Calculated properties

monoclinic LaTaO4 in P21/c was studied in MS-PBEl, where its calculated smallest direct gap equals 3.836 eV.

Within PBEsol, NaC in Fm-3m is found to have a volume of 15.7 Å³ per atom. Experimentally, NaC (I41/acd) has a volume of 18.29 Å³/atom (diffraction).

LiAgCrO4 in I-4 (+2.4% uniaxial strain parallel to [001]) was studied in HSE06, where its mean transverse strain equals -1.105 %.

Within rSCAN, In2Pb in Fm-3m (remark: doubtful: it includes the strain energy of another functional's geometry) is found to have a formation energy of 0.09 eV per atom.

Within EAM (force field), Mo2CoAg in Pmm2 is found to have a lowest optical phonon at the zone centre (negative if imaginary) of 40.80 cm⁻¹.

FeCoNi2 in Pmm2 (+2.25% shear, axes [001] and [100]) was studied in vdW-DF-C09, where its net magnetic moment equals 1.36 μB per atom.

Within r2SCAN, Sr2ZrNi3Sb4 in P-4m2 is found to have a bulk modulus of 79 GPa.

Within LDA, SrCo3 in R-3m (in the SrCu3 lattice) is found to have a density of states within about 0.2 eV of the Fermi level of 1.246 states/eV per atom, a mean Fermi velocity of 2.619 10⁵ m/s, a spin polarisation near the Fermi level of -56.69 % and a largest spin moment on one atom of 1.463 μB.

Ba6TiO8 in Fm-3m was studied in GW (G0W0@HSE06), where its calculated smallest direct gap equals 3.533 eV.

Within HSE06, ScGaAlN3 in P3m1 (+5.4% shear, axes [0001] and [11-20]) is found to have a calculated smallest direct gap of 3.096 eV.

LiO in F-43m was studied in PBEsol, where its density of states within about 0.2 eV of the Fermi level equals 1.855 states/eV per atom, its mean Fermi velocity equals 1.670 10⁵ m/s and its energy relative to the P63/mmc structure equals 748.8 meV/atom.

Within SevenNet-l3i5 (machine-learned potential), Cu3AuMg6 in Amm2 is found to have a shear modulus (Hill average) of 16.14 GPa, a Young's modulus (Hill average) of 44.19 GPa, a Poisson's ratio (Hill average) of 0.369, a longitudinal speed of sound in a polycrystal of 3.915 km/s, a transverse speed of sound in a polycrystal of 1.784 km/s and an elastic Debye temperature of 230.8 K.

C4S6 in P21/c (biaxially strained by -1% in the (010) plane) was studied in TASK, where its calculated smallest direct gap equals 2.351 eV.

Within HSE06, Cu2SnTe3 in Imm2 is found to have a volume of 29.0 Å³ per atom.

Na2AuCoO4 in Pm (at 8 GPa) was studied in HSE06, where its net magnetic moment equals 0.00 μB per atom.

NbIr3 in P63/mmc was studied in PET-OMAD-S (machine-learned potential), where its elastic constant C44 equals 147.8 GPa, its Poisson's ratio (Hill average) equals 0.276, its longitudinal speed of sound in a polycrystal equals 5.351 km/s, its transverse speed of sound in a polycrystal equals 2.976 km/s and its elastic Debye temperature equals 403.8 K.

Within HSE06, Ge8Cd2SeS5Te4 in Cm is found to have a calculated smallest direct gap of 1.273 eV.

Within OFR2, TiPt5P in P4/mmm (biaxially strained by +2% in the (001) plane) is found to have a calculated band gap of 0.00 eV.

Within rev-vdW-DF2, Hf2TiSe3Te3 in Cm is found to have a volume of 26.7 Å³ per atom.

ZnScAlSe2Te2 in C2 was studied in WC (remark: doubtful: it includes the strain energy of another functional's geometry), where its formation energy equals -0.74 eV per atom.

Mo2Cu3 in P4/nmm (in the Ta2Cu3 lattice) was studied in PBEsol (remark: doubtful), where its reflectance at 589 nm equals 57.30 %, its refractive index at 589 nm equals 2.959 and its extinction coefficient at 589 nm equals 3.471.

Mg4PtRh in Cmmm was studied in r2SCAN, where its density of states within about 0.2 eV of the Fermi level equals 0.261 states/eV per atom.

Within rev-vdW-DF2, ordered ZrSe1.6Te0.4 in P3m1 (biaxially strained by -1% in the (0001) plane) is found to have a calculated band gap of 0.00 eV.

TiAl3-type VPt3 (-3% uniaxial strain parallel to [001]) was studied in WC, where its net magnetic moment equals 0.10 μB per atom. Experiment gives unstrained VPt3 (I4/mmm) a saturation moment per atom of 0.025 μB (4.2 K, high-field magnetization to 150 kOe).

CaNi4Sb2 in R-3m was studied in MACE-MPA-0 (machine-learned potential) (remark: without LO-TO splitting), where its highest zone-center phonon frequency equals 210 cm⁻¹.

Within WC, LuHfNi2Ga4 in Amm2 is found to have a calculated band gap of 0.00 eV.

Within SevenNet-0 (machine-learned potential), LaYO2Te in I4mm is found to have a lowest optical phonon at the zone centre (negative if imaginary) of 55.01 cm⁻¹.

Within PBEsol, B-Ta2O5 in C2/c (-1.5% uniaxial strain parallel to [100]) is found to have a volume of 11.9 Å³ per atom. In the lab, unstrained Ta2O5 (Pmmm) shows a volume of 12.73 Å³/atom (diffraction).

Within HSE06, Mg6GeO8 in Fm-3m (biaxially strained by +1.6% in the (001) plane) is found to have a calculated band gap of 6.05 eV.

Ti4SnS10 in C2/m was studied in SCAN (remark: doubtful: it includes the strain energy of another functional's geometry), where its formation energy equals -1.28 eV per atom.

Within r2SCAN, Ag2Cu2Al in Imm2 is found to have a lattice constant a of 2.887 Å, a lattice constant b of 3.492 Å, a lattice constant c of 14.29 Å, a density of 8.527 g/cm³, a mean distance to the nearest neighbour of 2.643 Å and a shortest distance from Al to its first shell of neighbours of 2.584 Å.

Y3Co in Cmcm (at 6 GPa) was studied in r2SCAN, where its density of states within about 0.2 eV of the Fermi level equals 1.097 states/eV per atom.